Computed values

GeSe₂ (germanium diselenide), nanosheet / PBEsol / calculated band gap 0.00 eV
Li2SbNbO6 (R-3) / HSE06@PBE / calculated band gap 4.74 eV
Sb₂S₃ (antimony trisulfide), nanosheet, -1.6% uniaxial strain along a shortest lattice vector / BLYP / calculated band gap 0.81 eV
Cd3HgTe4 (Cm), -1.5% biaxial strain in the (010) plane / PBE / calculated band gap 0.33 eV [expt.: Cd0.75Hg0.25Te (alloy, F-43m): optical gap 1.15 eV (film, electrodeposited as x = 0.72, annealed at 300 C with Hg loss, optical absorption)]
NaCl-type cadmium telluride, -2.25% uniaxial strain along [110] / r2SCAN / calculated band gap 0.00 eV [expt.: unstrained CdTe (sphalerite, F-43m): band gap 1.5 eV (at Γ)]
Bi₄Se₃Te₃ (Pm), +1% biaxial strain in the (001) plane / HSE06 (remark: doubtful: the k-points may have missed a band edge, or a crossing of bands) / calculated band gap 1.09 eV
Ge₂NF (Aem2), at 1.5 GPa / rev-vdW-DF2 / calculated band gap 0.39 eV
ScB₃O₆ (C2) / GW (G₀W₀@PBE) / calculated band gap 7.56 eV
SrSc2NbO6 (R32) / LDA / calculated band gap 0.00 eV
Ni₄AgCuSn₂ (R3̄m), +1.5% uniaxial strain along [0001] / LDA / calculated band gap 0.00 eV
H₄NF Ih / PBEsol / calculated band gap 6.55 eV
ZrV5CN5 (P3m1), on the lattice of ZrNb5CN5 / PBE / calculated band gap 0.00 eV
MoSeTe (P6̄m2), -1.5% biaxial strain in the (0001) plane / PBE+D3(BJ) / calculated band gap 0.38 eV
MgZn₃O₄ (I4̄2m) / r2SCAN / calculated band gap 1.84 eV [expt.: MgZn3O4 (alloy, P63mc): band gap 3.83 eV (film, optical absorption)]
BaSrZrHfO6 (Pmmm) / HSE03 / calculated band gap 4.73 eV
SnGeSe₄, nanosheet / LDA (VWN) / calculated band gap 0.17 eV
TiVN₂ (Pmm2) / LAK / calculated band gap 0.00 eV
InBN₂ (P3m1) / PBEsol+SOC / calculated band gap 0.29 eV
CdSiN₂ (P3m1), at 3 GPa / rSCAN / calculated band gap 0.00 eV
Ga₂Al₂GeO₈ (C2/m), on the lattice of Ga2Al2SiO8 / HSE06@PBE / calculated band gap 5.49 eV
ZrNBr (zirconium nitride bromide), nanosheet / TPSS / calculated band gap 1.72 eV
Ag₃Cu₃Sn₂ (Pmm2), -0.75% biaxial strain in the (001) plane / revPBE+D3(BJ) / calculated band gap 0.00 eV
RbSbF₆ (rubidium hexafluoroantimonate) (R3̄), on the lattice of RbAsF6 / HSE06@PBE / calculated band gap 7.79 eV
Ba₃Au₂ (R3̄), +2% biaxial strain in the (0001) plane, other dimensions held / LDA / calculated band gap 0.00 eV
Hf2ZrC3 (P2/m) / PBE / calculated band gap 0.00 eV
InSe (indium monoselenide), nanosheet, +2.4% uniaxial strain in its plane, at right angles to a shortest lattice vector / PBE0@PBE / calculated band gap 2.58 eV
CdZnGe2O6 (R3) / PBE / calculated band gap 1.66 eV
rocksalt lithium chloride (Fm3̄m) / PBE0@PBE / calculated band gap 8.66 eV [expt.: band gap 9.4 eV (rock salt, mostly low-temperature values)]
Ir₂Se₃ (iridium(III) selenide) (Pbcn), +1.5% biaxial strain in the (001) plane / PBE / calculated band gap 0.00 eV
3R-calcium disilicide, +1.2% biaxial strain in the (0001) plane / PW91 / calculated band gap 0.00 eV [expt.: unstrained CaSi2 (3-layer polytype, R-3m): band gap 0 eV (metallic, no gap)]
15R-silicon carbide / r2SCAN / calculated band gap 2.33 eV [expt.: band gap 3.0 eV (15R, indirect)]
Ga₂TeSe (Cm) / PBE+D3(BJ) / calculated band gap 0.50 eV [expt.: GaTe0.5Se0.5 (alloy, monoclinic, C2/m): band gap 1.8 eV (nanostructure, photoluminescence)]